Calculations on half-Heusler NbRhSn (-0.75% [111] uniaxial strain) with PET-MAD-S 1.6 (machine-learned potential) yield an average volume per atom of 19.5 Å³/atom. When unstrained NbRhSn (F-43m) is measured, the volume is 19.21 Å³/atom (diffraction). With DFT (PBEsol), we obtain for SrInB2O6 [R-3] an average volume per atom of 12.4 Å³/atom.